Computed values

formula; symmetry; case; theory; remark; result; observed
HfTiBr5Cl3; P1; under biaxial strain of +3% in the (001) plane; HSEsol; -; calculated direct gap E_g,dir 2.835 eV; -
Sn7Ge; P-43m; under biaxial strain of +0.75% in the (110) plane; PET-OMAD-S (machine-learned potential); -; volume 33.5 A^3/atom; -
Ga3Se2S; -; sheet, +3% biaxial strain in its plane; PET-OMat-S+D3(BJ) (machine-learned potential); -; "E_strained − E_unstrained 14.95 meV/atom; mean normal membrane stress (tension positive) 2.471 N/m"; -
LaBiGa2O6; R32; -; DFT (PBE); -; effective mass of electrons 0.41 mₑ; -
PbZrO3; Cmcm; +2.4% uniaxial strain along [100]; r2SCAN meta-GGA; -; volume 14.4 A^3/atom; unstrained PbZrO3 (Pbam): volume 14.27 Å³/atom (100 K, diffraction)
Sn5Si3; P3m1; -; PET-OMAD-S (machine-learned potential); -; volume 28.7 A^3/atom; -
chalcopyrite CdSiAs2; I-42d; +4.5% biaxial strain in the (001) plane; WC; -; "E_strained − E_unstrained 21.88 meV/atom; average in-plane stress (tensile positive) 3.105 GPa"; -
YScGa2N4; R-3m; -; PET-MAD-S 1.6 (machine-learned potential); -; "modulus of rigidity (Hill average) 106.0 GPa; aggregate Young's modulus Y (VRH) 270.9 GPa; single-crystal elastic constant C11 375.1 GPa; single-crystal elastic constant C12 143.8 GPa; single-crystal elastic constant C13 90.50 GPa; single-crystal elastic constant C33 426.3 GPa"; -
Mg3ZnSe4; R-3m; +6.75% shear strain between [0001] and [1-100]; AM05; -; calculated band gap 0.71 eV; -
21R-SiC; R3m; +1.5% uniaxial strain along [1-100]; DFT (PBE); -; effective mass of electrons 0.44 mₑ; unstrained SiC (phase not stated): electron mass 0.6 m_e
TaNb3CN3; Pmm2; [001] axis strained uniaxially by +1%; DFT (PBEsol); -; volume 10.8 A^3/atom; -
VCrB7C; Pm; -; DFT (PBEsol); -; "unit cell dimension a 4.724 Å; b 2.821 Å; unit cell dimension c 5.458 Å; crystallographic density D_x 4.353 g cm⁻³; avg. NN distance r_NN 1.790 Å; angle β between the conventional lattice vectors a and c 90.58 °"; -
wurtzite InSb; -; applied [0001]–[11-20] shear of +2.25%; PBE+D3(BJ); without LO-TO splitting; maximum zone-center phonon frequency (no LO-TO splitting) 177 1/cm; unstrained InSb (zinc blende, F-43m): highest zone-centre phonon 180 cm⁻¹ (Raman spectroscopy)
TaNbNi2Al4; Cm; at 2.5 GPa; DFT (PBEsol); -; volume 14.2 A^3/atom; -
MnFe2Pd4Ni5; Pmmm; -; DFT (PBEsol); -; volume 12.3 A^3/atom; -
In2ScAlN4; Cm; [100] axis strained uniaxially by -1%; DFT (PBE); -; "hole effective mass (harmonic mean over directions) 1.315 mₑ; E_strained − E_unstrained 0.752 meV/atom; uniaxial stress (tension positive) -1.659 GPa"; -